DFT results

When KBiHf2O6 (I-42m, #121) is calculated with DFT (PBEsol), the electron band mass is 0.46 m_0.
We ran PET-OMat-S (machine-learned potential) on MnFe3 (R-3m) and found that its modulus of rigidity (Hill average) is 81.71 GPa, its Hill Young's modulus E_H is 211.3 GPa, its elastic modulus C11 is 300.9 GPa, its elastic modulus C12 is 114.6 GPa, its elastic modulus C13 is 98.25 GPa and its elastic modulus C33 is 306.9 GPa.
When K3Na3Cu6As4 (Cm, #8) is calculated with DFT (PBEsol), the cell parameter a is 13.80 angstrom, the cell length b is 5.452 angstrom, the c-axis length is 9.435 angstrom, the crystal density is 4.167 g/cm3, the average nearest-neighbor distance is 2.676 angstrom and the lattice angle β of the conventional cell is 103.2 deg.
When Hf2ZrTiS2Se6 (Cm) (-1.5% biaxial strain in the (100) plane) is calculated with r2SCAN+D3(BJ), the cell parameter a is 25.32 angstrom, the cell length b is 3.622 angstrom, the c-axis length is 6.268 angstrom, the crystal density is 6.164 g/cm3, the average nearest-neighbor distance is 2.571 angstrom and the shortest Hf–neighbor distance in the first coordination shell is 2.522 angstrom.
When Si7C (Amm2) (-3.6% biaxial strain in the (001) plane) is calculated with Tersoff (force field), the strain energy E_s is 27.83 meV/atom and the ⟨σ_∥⟩ (tension positive) is -7.401 GPa.
We ran r2SCAN+rVV10 on ilmenite-type zinc metasilicate (R-3, #148) (remark: doubtful: it includes the strain energy of another functional's geometry) and found that its formation energy per atom is -2.47 eV per atom. Measurements on ZnSiO3 (phase not stated) find a formation enthalpy of -1260 kJ/mol (298 K).
When GeSi2 (C2/c, #15) (biaxially strained by -2.4% in the (001) plane) is calculated with Tersoff (force field), the strain energy E_s is 15.86 meV/atom and the ⟨σ_∥⟩ (tension positive) is -5.214 GPa.
When Sr2ZrSnO6 (I4/m, #87) (biaxially strained by -2% in the (110) plane) is calculated with DFT (PBEsol) (remark: doubtful), the electron band mass is 0.55 m_0.
When CsCl-type indium bismuthide is calculated with PW91, the theoretical band gap is 0.00 eV.
When ilmenite-type MnNiO3 (R-3) (+4.5% uniaxial strain along [1-100]) is calculated with HSE06 hybrid DFT (remark: not the ground state), the net spin moment is 1.00 μB/atom. As measured, unstrained MnNiO3 (R-3) has a saturation moment per atom of 0.152 μB (0 K).
We ran DFT (PBEsol) on GaAlO3 (R32, #155) (biaxially strained by -1% in the (0001) plane) and found that its theoretical band gap is 4.19 eV. In experiments on GaAlO3 (alloy, R-3c), the band gap is 6.45 eV (film, XPS energy-loss onset).
When InGa2P3 (Imm2) (-2% biaxial strain in the (001) plane) is calculated with DFT (PBEsol), the theoretical E_g (direct) is 1.278 eV.
We ran DFT-LDA on Sr2CP2Cl2 (C2/m, #12) (biaxially strained by -3% in the (001) plane) and found that its V/N is 24.6 Å^3/atom.
We ran PBE0@PBE on cubic barium chloride (Fm-3m, #225) and found that its theoretical band gap is 7.72 eV.
We ran PET-OMat-S (machine-learned potential) on beta-NaFeO2-type magnesium silicon nitride (biaxially strained by +2% in the (010) plane) and found that its V/N is 11.1 Å^3/atom.
When a two-dimensional structure of ZrS2 (zirconium disulfide) is calculated with DFT (PBEsol), the theoretical band gap is 1.03 eV.